DFT (PBEsol) predicts that N substituting for O (site 2 of 3) in TiSi3O8 (space group Immm) (1 in 24) has a theoretical largest eigenvalue gap in the neighborhood of the Fermi level of 0.767 eV and a theoretical energy gap between occupied and unoccupied states of 0.676 eV.

DFT (PBEsol) gives Ge substituting for Sb (6-fold site) in a sheet of diantimony triselenide (Sb₂Se₃) (6.25% Ge) a CBM depth below vacuum of 5.08 eV.

SevenNet-l3i5+D3(BJ) (machine-learned potential) predicts that CuGaPCl (space group R3m) (remark: without LO-TO splitting) has a top zone-centre optical mode of 366 1/cm.

DFT-LDA predicts that MnP-type nickel monogermanide has an average volume per atom of 12.7 Å³ per atom. When it is measured, the volume is 13.40 Å³/atom (diffraction).